Simulation summary

Calculations on Cu2Al (space group P-3m1) with r2SCAN yield an atomic volume of 12 Å³/atom.

Calculations on AuCu2Ca6 (space group P-31m, trigonal) with r2SCAN yield an atomic volume of 33 Å³/atom.

Calculations on RuCr3V3Mn (space group Pmmm, orthorhombic) with PBEsol yield an atomic volume of 12 Å³/atom.

With MACE-MPA-0 (machine-learned potential), we obtain for CrTi5 (space group Cmmm, orthorhombic) an atomic volume of 16 Å³/atom.

Calculations on Ni6Fe6CoMn3 (space group I4mm, tetragonal) with PBEsol yield an atomic volume of 11 Å³/atom.

With r2SCAN, we obtain for ZnMg2O3 (space group Cmmm, orthorhombic) an atomic volume of 9 Å³/atom.

With PBEsol, we obtain for SnPbTi4 (space group Amm2, orthorhombic) an atomic volume of 18 Å³/atom.

Calculations on Ag2YLaO2 (space group Imma, orthorhombic) with PBEsol yield an atomic volume of 19 Å³/atom.

With PBEsol, we obtain for Zn2Sc2O5 (space group P-3m1, trigonal) an atomic volume of 12 Å³/atom.

Calculations on In5N2AsSb2 (space group Cm, monoclinic) with PBEsol yield an atomic volume of 24 Å³/atom.

With r2SCAN, we obtain for Ir2TbB2 (space group Fddd, orthorhombic) an atomic volume of 15 Å³/atom.

Calculations on Hf4Zn2In5 (space group P2/m) with r²SCAN+SOC yield an atomic volume of 20 Å³/atom.

With r2SCAN, we obtain for hexagonal ZrO (space group P-62m, hexagonal) an atomic volume of 13 Å³/atom. In experiments on ZrO (Fm-3m), the volume is 12.33 Å³/atom (diffraction).

With WC, we obtain for AlGaZnO4 (space group Imma, orthorhombic) an atomic volume of 10 Å³/atom.

With r²SCAN+D3(BJ), we obtain for Cu2STe (space group P4mm) an atomic volume of 19 Å³/atom.

With r2SCAN, we obtain for VNbY2Se8 (space group I-4, tetragonal) an atomic volume of 26 Å³/atom.